First-principles data

| Crystal | Space group | Method | Remark | Result | experiment |
|---|---|---|---|---|---|
| TlMnCrO₄ | P2₁/m, #11 | r2SCAN+rVV10 | the magnetic order is undecided | net magnetic moment μ 0.43 μ_B/atom | - |
| MgNi₇ | Fm3̄m, #225 | r2SCAN | - | crystallographic density D_x 8.18 g/cm^3; E_compound − E_competing phases 64 meV per atom; cohesive energy E_c 4.28 eV/atom; N(E_F) 0.96 per eV per atom | - |
| LaCuSe2 | P21/c | r2SCAN | - | crystallographic density D_x 6.40 g/cm^3; E_compound − E_competing phases -17 meV per atom; cohesive energy E_c 4.76 eV/atom | density = 6.65 g/cm³ (monoclinic, X-ray) |
| RuTcCl6 | P-31m | r2SCAN+rVV10 | - | net magnetic moment μ 0.38 μ_B/atom | - |
| PCl₂F | Pnma, #62 | r2SCAN+D4 | - | net magnetic moment μ 0.00 μ_B/atom | - |
| Y5Sb3 | P63/mcm | PBE | - | formation enthalpy -0.97 eV/atom | formation enthalpy = -888.4 kJ/mol (powder, high-temperature direct synthesis calorimetry) |
| CrFeNi₂ | P4/mmm, #123 | r2SCAN | - | net magnetic moment μ 0.03 μ_B/atom | - |
| CsKMn₃Al₂O₉ | Cmcm, #63 | r2SCAN+U | - | formation enthalpy -2.40 eV/atom | - |